Simulation summary

At the DFT-r2SCAN level, the (1 0 3) facet of Mg-Al compound MgAl₃ in P4/mmm, tetragonal shows a WF of 4.0 eV.
Measurements on Li4MoO5 (P-1) find a volume of 8.91 Å³/atom (diffraction). According to r2SCAN+U, Li4MoO5 in P-1 has a cell volume per atom of 9 A^3/atom.
According to DFT-r2SCAN, Mn3Sb in P63/mmc has a formation enthalpy of 0.0 eV per atom.
According to DFT-r2SCAN, ZrAl₃C₃ (zirconium aluminum carbide) in P6₃/mmc, hexagonal has a bulk modulus B of 193 GPa.
At the r2SCAN+rVV10 level, NaInSb₄ (sodium indium antimonide) in F222, orthorhombic shows a formation enthalpy of -0.2 eV per atom.
At the DFT-r2SCAN level, VW₆O₁₂ (vanadium tungsten oxide) in R3̄, rhombohedral shows a rigidity modulus of 84 GPa and an E-modulus of 207 GPa.
According to DFT-PBEsol, PtGeTe in Pca21 has a formation enthalpy of -0.5 eV per atom.
According to r2SCAN, from the Fermi surface, TaBeSi (tantalum beryllium silicide) in P6₃/mmc, hexagonal has a ⟨ħω_p⟩ of 5.71 eV.
According to DFT-r2SCAN, Ga4SiAs4 in P31m has a crystal density of 4.98 g/cm^3 and a formation energy ΔEcp relative to the most competing phases of 39 meV atom⁻¹.
According to isotropic Eliashberg theory in r2SCAN, Ba₄PtTe (barium platinum telluride) in R3̄m, rhombohedral has a r2SCAN-based critical temperature within the isotropic Migdal–Eliashberg formalism of 0.0 K.
According to r2SCAN+rVV10, K₂ZnV₂O₇ (potassium zinc vanadium oxide) in P4₂/mnm, tetragonal has a formation enthalpy of -2.4 eV per atom.
According to DFT-r2SCAN, the Ru-Ga-Al compound RuGa₂Al in P4₂/mnm, tetragonal has a rigidity modulus of 71 GPa and an E-modulus of 178 GPa.
At the r2SCAN+U level, LiNiAsO4 in Imma shows a bulk modulus B of 148 GPa.
At the DFT-r2SCAN level, the (010) surface of CaGeN2 in Pca21 shows an E_surf of 0.9 J/m2.
At the DFT-r2SCAN level, the (112̄2) facet of Cu-Zn-Ga compound Cu₉Zn₇Ga₂ in P3̄1m, trigonal shows a WF of 4.7 eV.
At the DFT-HSE06 level, ZnIn₂Te₄ (zinc indium telluride) in I4̄, tetragonal (carriers: both) shows a HSE06 conduction-band effective mass in the light-mass direction of 0.14 m_e, a me* (HSE06, heaviest direction) of 0.19 m_e, a conduction-band DOS effective mass from HSE06 of 0.15 m_e, an assured electron DOS mass mde calculated with the HSE06 hybrid functional of 0.14 m_e, an electron Fermi-surface complexity factor calculated with the HSE06 hybrid functional of 0.9 and an assured Nv*K* for electrons (HSE06) of 0.9.
At the DFT-r2SCAN level, HfTa₂Sb (hafnium tantalum antimonide) in Cmcm, orthorhombic (spin polarization neglected) shows a rigidity modulus of 52.6 GPa and an E-modulus of 143 GPa.
At the DFT-r2SCAN level, Rh13Ag3In14 in P-3m1 shows a crystal density of 10.80 g/cm^3, a formation energy ΔEcp relative to the most competing phases of 21 meV atom⁻¹, an atomization energy per atom of 4.19 eV per atom and an electronic density of states at the Fermi level N(EF) of 0.45 per eV per atom.
At the r2SCAN+rVV10 level, the (1 1 0) facet of Pd₃Se₄ (palladium selenide) in Fd3̄m, cubic shows an E_surf of 0.8 J/m2.
According to DFT-r2SCAN, Ca3Mg3Al4C4O4 in R-3m (temperature: 300, grain: 20) has a phonon thermal conductivity along the c axis at 300 K from r2SCAN Boltzmann transport calculations of 5.45 W/m·K.
According to DFT-r2SCAN, MnBe₂B₂ (manganese beryllium boride) in C2/m, monoclinic has a bulk modulus B of 149 GPa.
According to r2SCAN+U, Ti₂V₄O₉ (titanium vanadium oxide) in P3̄c1, trigonal (remark: without scattering by spins) has a lattice thermal conductivity along the a axis at 300 K from the Boltzmann transport equation with r2SCAN+U of 15.48 W/m·K, a b-axis κL at 300 K from the phonon BTE with r2SCAN+U of 15.48 W/m·K, a lattice thermal conductivity along the c axis at 300 K (BTE, r2SCAN+U) of 14.14 W/m·K, a lattice thermal conductivity along the most conductive direction at 300 K (BTE, r2SCAN+U) of 15.48 W/m·K and a κl,avg (300 K, isotopically pure, BTE, r²SCAN+U) of 15.23 W/m·K.
According to r2SCAN+rVV10, LiInSeS in R3m, rhombohedral has a rigidity modulus of 35 GPa and an E-modulus of 85 GPa.
According to AMSET without the carriers' screening of phonons (r2SCAN's bands fitted to HSE06's, with spin-orbit coupling), MgTe₉ (magnesium telluride) in C2, monoclinic (temperature: 600, bands: hse06, carriers: holes, doping: 19) has a polar optical phonon (POP) fraction of intrinsic hole scattering at 600 K of 68 %, an intrinsic hole–polar-phonon scattering rate at 600 K of 82.5 per ps and a p-type Seebeck coefficient S (10¹⁹ cm⁻³, 600 K, AMSET) of 447 μV K⁻¹.